DFT results

DFT-PBEsol predicts that MnTe [P63/mmc] has a lattice parameter along the a axis of 3.971 Å, a mass density of 7.172 g/cm3 and a mean nearest-neighbour distance of 2.766 Å. As measured, MnTe (P63/mmc) has a = 4.12, c = 6.69 Å (NiAs type). As measured, MnTe (hexagonal, P63/mmc) has a density of 6 g/cm³ (298 K).
DFT-PBEsol gives 2H-CuAlO2 [P63/mmc] a lattice parameter along the a axis of 2.851 Å, a unit-cell parameter c of 11.29 Å, a mass density of 5.124 g/cm3 and a mean nearest-neighbour distance of 1.869 Å. Measurements on it find a = 2.863, c = 11.314 Å. Measurements on CuAlO2 (rhombohedral, R-3m) find a density of 5.104 g/cm³ (X-ray).
DFT-PBEsol gives Si2CGe [Cm, No. 8] a lattice parameter along the a axis of 11.43 Å, a b-axis lattice constant of 3.404 Å, a unit-cell parameter c of 6.210 Å, a mass density of 3.926 g/cm3, a mean nearest-neighbour distance of 2.027 Å and a conventional unit cell angle β of 99.54 °.
DFT-PBE gives Ge3SiO8 [Cmmm, No. 65] (biaxially strained by +1% in the (100) plane) a lattice parameter along the a axis of 6.217 Å, a b-axis lattice constant of 6.325 Å, a unit-cell parameter c of 5.771 Å, a mass density of 5.473 g/cm3, a mean nearest-neighbour distance of 1.856 Å and a minimum first-shell coordination distance d_min of O of 1.815 Å.
DFT-PBEsol gives PbAlGeH [P3m1, No. 156] a lattice parameter along the a axis of 4.225 Å, a unit-cell parameter c of 4.740 Å, a mass density of 6.975 g/cm3, a mean nearest-neighbour distance of 2.116 Å, a minimum first-shell coordination distance d_min of H of 1.730 Å and a longest H–X distance (X = first-shell neighbor) of 1.730 Å.
DFT-r2SCAN predicts that AgCuIn [I4mm, No. 107] has a lattice parameter along the a axis of 3.279 Å, a unit-cell parameter c of 9.406 Å, a mass density of 9.401 g/cm3, a mean nearest-neighbour distance of 2.731 Å, a minimum first-shell coordination distance d_min of In of 2.773 Å and a longest In–X distance (X = first-shell neighbor) of 3.279 Å.
DFT-PBE predicts that InGaAsSb [Cm, No. 8] has a lattice parameter along the a axis of 16.30 Å, a b-axis lattice constant of 4.364 Å, a unit-cell parameter c of 10.45 Å, a mass density of 5.309 g/cm3, a mean nearest-neighbour distance of 2.612 Å and a conventional unit cell angle β of 105.8 °.
DFT-r2SCAN gives HfTiNb2N4 [Pmm2, No. 25] a lattice parameter along the a axis of 3.008 Å, a b-axis lattice constant of 5.422 Å, a unit-cell parameter c of 5.196 Å, a mass density of 9.173 g/cm3 and a mean nearest-neighbour distance of 2.184 Å.
DFT-PBEsol gives Y3Sc2GaN6 [P3m1, No. 156] (biaxially strained by -0.8% in the (11-20) plane) a lattice parameter along the a axis of 3.278 Å, a unit-cell parameter c of 15.75 Å, a mass density of 5.744 g/cm3, a mean nearest-neighbour distance of 2.280 Å, a minimum first-shell coordination distance d_min of N of 2.180 Å and a longest N–X distance (X = first-shell neighbor) of 2.386 Å.
DFT-PBE gives C54 TiSi2 [Fddd] (-1% uniaxial strain along [001]) a lattice parameter along the a axis of 4.818 Å, a b-axis lattice constant of 8.271 Å, a unit-cell parameter c of 8.472 Å, a mass density of 4.094 g/cm3, a mean nearest-neighbour distance of 2.525 Å and a minimum first-shell coordination distance d_min of Si of 2.518 Å. As measured, TiSi2 (Fddd) has a = 4.8, b = 8.27, c = 8.55 Å (quoted from Rosenkranz and Frommeyer, on the paper's own axes). As measured, unstrained TiSi2 (Fddd) has a density of 4.043 g/cm³.
DFT-PBE gives Mo3Fe3Al2C2 [P-4m2, No. 115] (P = 8 GPa) a lattice parameter along the a axis of 3.954 Å, a unit-cell parameter c of 7.824 Å, a mass density of 7.242 g/cm3, a mean nearest-neighbour distance of 2.102 Å, a minimum first-shell coordination distance d_min of Mo of 1.977 Å and a longest Mo–X distance (X = first-shell neighbor) of 2.049 Å.
DFT (LDA) predicts that Sc3InN4 [Pm-3m, No. 221] has a lattice parameter along the a axis of 4.479 Å, a mass density of 5.650 g/cm3 and a mean nearest-neighbour distance of 2.239 Å.
PBE+U gives AgTi2MnF10 [Fddd, No. 70] a lattice parameter along the a axis of 7.765 Å, a b-axis lattice constant of 13.52 Å and a unit-cell parameter c of 16.37 Å.
DFT-r2SCAN gives SnGeSi14 [P-42m, No. 111] (+3% [001] uniaxial strain) a lattice parameter along the a axis of 5.478 Å, a unit-cell parameter c of 11.37 Å, a mass density of 2.844 g/cm3, a mean nearest-neighbour distance of 2.391 Å, a minimum first-shell coordination distance d_min of Si of 2.375 Å and a longest Si–X distance (X = first-shell neighbor) of 2.543 Å.
DFT-r2SCAN gives SnSi3CGe3 [Pm, No. 6] (biaxially strained by +2% in the (001) plane) a lattice parameter along the a axis of 6.757 Å, a b-axis lattice constant of 3.856 Å, a unit-cell parameter c of 6.685 Å, a mass density of 4.388 g/cm3, a mean nearest-neighbour distance of 2.224 Å and a minimum first-shell coordination distance d_min of Sn of 2.263 Å.
DFT-PBE gives Cd2SnMgO4 [Pmm2] (-1.6% biaxial strain in the (001) plane) a lattice parameter along the a axis of 3.520 Å, a b-axis lattice constant of 7.349 Å, a unit-cell parameter c of 5.037 Å, a mass density of 5.503 g/cm3, a mean nearest-neighbour distance of 2.082 Å and a minimum first-shell coordination distance d_min of Sn of 2.178 Å.
DFT-PBEsol gives HfSnO4 [P-4m2] (at 10 GPa) a lattice parameter along the a axis of 3.515 Å, a unit-cell parameter c of 5.182 Å, a mass density of 9.367 g/cm3, a mean nearest-neighbour distance of 2.024 Å, a minimum first-shell coordination distance d_min of O of 2.017 Å and a longest O–X distance (X = first-shell neighbor) of 2.032 Å.
DFT-PBEsol gives NaPSeTe [P3m1] (at 3 GPa) a lattice parameter along the a axis of 4.335 Å, a unit-cell parameter c of 6.965 Å, a mass density of 3.817 g/cm3, a mean nearest-neighbour distance of 2.508 Å, a minimum first-shell coordination distance d_min of Te of 2.376 Å and a longest Te–X distance (X = first-shell neighbor) of 2.376 Å.
DFT-PBEsol predicts that L11 NiCu (-1.5% [0001] uniaxial strain) has a lattice parameter along the a axis of 2.483 Å, a unit-cell parameter c of 12.02 Å, a mass density of 9.492 g/cm3, a mean nearest-neighbour distance of 2.463 Å, a minimum first-shell coordination distance d_min of Ni of 2.463 Å and a longest Ni–X distance (X = first-shell neighbor) of 2.483 Å.
r2SCAN+rVV10 predicts that Mo3WTe8 [Imm2, No. 44] (biaxially strained by +2% in the (010) plane) has a lattice parameter along the a axis of 3.617 Å, a b-axis lattice constant of 28.12 Å, a unit-cell parameter c of 6.266 Å, a mass density of 7.776 g/cm3, a mean nearest-neighbour distance of 2.738 Å and a minimum first-shell coordination distance d_min of Te of 2.736 Å.
DFT-PBE predicts that HfWAg2S4 [P3m1, No. 156] (P = 1 GPa) has a lattice parameter along the a axis of 3.329 Å, a unit-cell parameter c of 15.71 Å, a mass density of 7.777 g/cm3, a mean nearest-neighbour distance of 2.487 Å and an average distance from the Hf site to its 6 nearest neighbors of 2.527 Å.
DFT (LDA) gives CeYCo4Si4 [C2/m, No. 12] (biaxially strained by -1% in the (001) plane) a lattice parameter along the a axis of 10.26 Å, a b-axis lattice constant of 3.799 Å, a unit-cell parameter c of 7.719 Å, a mass density of 6.855 g/cm3, a mean nearest-neighbour distance of 2.375 Å and a minimum first-shell coordination distance d_min of Si of 2.225 Å.
PBE+D3(BJ) gives AuBr [P42/ncm, No. 138] (biaxially strained by +2.4% in the (001) plane) a lattice parameter along the a axis of 4.306 Å, a unit-cell parameter c of 11.96 Å, a mass density of 8.294 g/cm3, a mean nearest-neighbour distance of 2.472 Å, a minimum first-shell coordination distance d_min of Br of 2.472 Å and a longest Br–X distance (X = first-shell neighbor) of 2.472 Å. In the lab, unstrained AuBr (P42/ncm) shows a = 4.296, c = 12.146 Å (diffraction). In the lab, unstrained AuBr (phase not stated) shows a density of 7.9 g/cm³.
DFT-PBE predicts that MnB2 [P6/mmm] (-1.2% biaxial strain in the (11-20) plane) (remark: not the ground state) has a lattice parameter along the a axis of 2.961 Å, a unit-cell parameter c of 2.897 Å, a mass density of 5.728 g/cm3, a mean nearest-neighbour distance of 1.884 Å, a minimum first-shell coordination distance d_min of Mn of 2.232 Å and a longest Mn–X distance (X = first-shell neighbor) of 2.254 Å. Measurements on unstrained MnB2 (hexagonal, P6/mmm) find a = 3.009, c = 3.037 Å and a density of 5.3 g/cm³ (298 K).